Computed values

PbGe₃Se₃Te (P4/mmm, #123) | DFT-PBEsol | E_f -0.18 eV per atom
InScO3 (P3m1), +2.4% biaxial strain in the (11-20) plane | vdW-DF-cx | electron effective mass 0.33 m_e
CsLiTa2O6 (Pmm2) | MACE-MPA-0 (machine-learned potential) (remark: doubtful: it relaxed to a cell whose proportions differ from the given one's by over 8%) | bulk modulus B 33 GPa
NaMnNiF₆ (C2/c, #15) | PBE+U | unit cell dimension a 5.243 Å | lattice parameter b 9.180 Å | c-axis lattice parameter 9.082 Å | lattice angle β of the conventional cell 91.00 deg
ordered W₀.₅Mo₀.₅Se₂ (Pmma, #51), ε_biax = +1% in the (001) plane, all other strains zero | GFN1-xTB (tight binding) | strain energy Es 1.479 meV per atom | avg. in-plane stress (+ = tension) 1.184 GPa
GaAlSb2 (P-4m2) | MACE-MPA-0 (machine-learned potential) | E_f -0.17 eV per atom
Ba2ZrTiO6 (Fm-3m), +0.5% uniaxial strain along [110] | DFT (r2SCAN) | calculated VBM–CBM gap 2.78 eV [measured: unstrained Ba2ZrTiO6 (alloy, Pm-3m): band gap = 3.3 eV (diffuse reflectance)]
ordered ZnS₀.₅Se₀.₅ (R3m, #160) | Stillinger-Weber (force field) | volume 21.4 Å³ per atom
ordered Hf₀.₂₅Ti₀.₇₅O₂ (P2, #3) | GFN1-xTB (tight binding) | hole effective mass mh* harmonically averaged over directions 1.217 m_e
open-framework Si (Si24) | DFT-PBE | unit cell dimension a 3.852 Å | lattice parameter b 10.75 Å | c-axis lattice parameter 12.74 Å | mass density 2.122 g/cm³ | mean nearest-neighbour (NN) spacing 2.353 Å | smallest first-neighbour distance of silicon 2.348 Å [measured: a = 3.815, b = 10.684, c = 12.628 Å (single crystal, 100 K, single-crystal X-ray diffraction, on the paper's own axes), density = 2.163 g/cm³ (Si24)]
PdNiSi (P6̄2m, #189), biaxially strained by -1% in the (112̄0) plane | DFT-PBE | ε⊥ (normal to the (112̄0) plane) 1.140 %
Al₃B₅N₈ (Pmm2, #25), at 0.5 gigapascals | GLLB-SC | calculated min. direct gap 5.915 eV
LuAlN2 (I41/amd) | DFT-PBE | mass density 8.468 g/cm³ | mean nearest-neighbour (NN) spacing 2.048 Å | unit cell dimension a 4.604 Å | c-axis lattice parameter 8.509 Å | ⟨d⟩ from the Lu site to its 6 NNs 2.300 Å
Ru₃PtNi₈ (C2/m, #12) | MACE-MPA-0 (machine-learned potential) (remark: without LO-TO splitting) | maximum zone-center phonon frequency (no LO-TO splitting) 233 cm^-1
BaSrCr₂O₆ (P6₃/mmc, #194) | PBE+U | volume 12.8 Å³ per atom
AgPtAu₂ (P6̄m2, #187) | MACE-MPA-0 (machine-learned potential) | lowest zone-center optical phonon frequency (negative if imaginary) 33.04 cm^-1
Gd₃CoAu₂Cu₃ (R3̄, #148) | PBE+U | E_f -0.30 eV per atom
ordered Si₀.₅Ge₀.₅ (P6₃/mmc, #194) | LAK | density of states within about 0.2 eV of the Fermi energy 0.321 states/eV per atom | avg. Fermi velocity vF 12.23 10⁵ m/s
LiSb₂ (Cmcm, #63), biaxially strained by +1.5% in the (100) plane | DFT-PBEsol | density of states within about 0.2 eV of the Fermi energy 0.332 states/eV per atom
Ag2NiSn (Pmmn), at 20 GPa | DFT-PBEsol | longest Ni–neighbour distance in the first coordination sphere 2.809 Å | volume strain εV -11.13 %
SC16 GaAs (Pa3̄, #205), at 4 gigapascals | hybrid DFT (HSE06) | calculated VBM–CBM gap 0.18 eV [measured: GaAs (phase not stated) at ambient pressure: band gap = 1.43 eV (near room temperature)]
CoPdCu (P3m1, #156) | DFT-PBE | intraband plasma energy for polarisation parallel to the c axis 5.577 eV | ⟨ρλ⟩ (orientational average) 7.420 10⁻¹⁶ Ω m² | resistivity–mean free path product in the basal plane 6.774 10⁻¹⁶ Ω m² | c-axis resistivity scaling figure of merit (ρ0λ) 9.168 10⁻¹⁶ Ω m²
VCr₂Sn (Fm3̄m, #225) | DFT-PBEsol (remark: doubtful) | elastic constant C12 121.6 GPa | elastic constant C44 89.78 GPa | largest local magnetic moment (spin contribution) 1.916 Bohr magnetons | polycrystalline Poisson's ratio ν (Hill average) 0.292 | longitudinal sound velocity vl (polycrystalline) 5.875 km/s | isotropic aggregate VS 3.185 km/s
stannite Cu₂CdGeSe₄ (I4̄2m, #121), biaxially strained by -1.5% in the (110) plane | DFT (r2SCAN) | calculated min. direct gap 0.159 eV [measured: unstrained Cu2CdGeSe4 (I-42m): band gap = 1.29 eV (300 K)]
CoAg₃Cu₂Sn₆ (P3̄m1, #164), uniaxial strain ∥ [112̄0]: +3%, transverse dimensions constant | DFT (LDA) | density of states within about 0.4 eV of the Fermi energy 0.487 states/eV per atom
ordered MoS₀.₇₅Se₁.₂₅ (Pm, #6), under uniaxial strain of +0.5% in the [100] direction | GFN1-xTB (tight binding) (remark: doubtful: it relaxed to a cell whose proportions differ from the given one's by over 8%) | hole effective mass mh* harmonically averaged over directions 1.180 m_e | strain energy Es 0.187 meV per atom | longitudinal stress in uniaxial tension (+) or compression (−) 0.613 GPa
RuNiAl2 (P4/mmm), -1% biaxial strain in the (110) plane | DFT-PBEsol | density of states within about 0.2 eV of the Fermi energy 0.346 states/eV per atom | avg. Fermi velocity vF 5.377 10⁵ m/s | strain energy Es 3.419 meV per atom | avg. in-plane stress (+ = tension) -4.288 GPa
ZrPtS₄, ultrathin sheet, uniaxially strained in-plane by +2%, normal to a shortest lattice vector | GFN1-xTB (tight binding) | strain energy Es 1.582 meV per atom | 2D uniaxial stress σ (positive in tension) 0.705 N/m
La₂CoAlO₆ (P4/mmm, #123), biaxially strained by -1% in the (100) plane | rSCAN | calculated VBM–CBM gap 0.00 eV
ordered InP₀.₅As₀.₅ (P3m1, #156), P3m1 configuration, 17% heteroatomic pairs | DFT-PBEsol | E_f -0.21 eV per atom
GeSi2O6 (C222), +1% uniaxial strain along [001] | DFT-PBE | volume 15.1 Å³ per atom
TaAs₂ (C2/m, #12), biaxially strained by +0.8% in the (010) plane | DFT-PBEsol | lowest zone-center optical phonon frequency (negative if imaginary) 120.9 cm^-1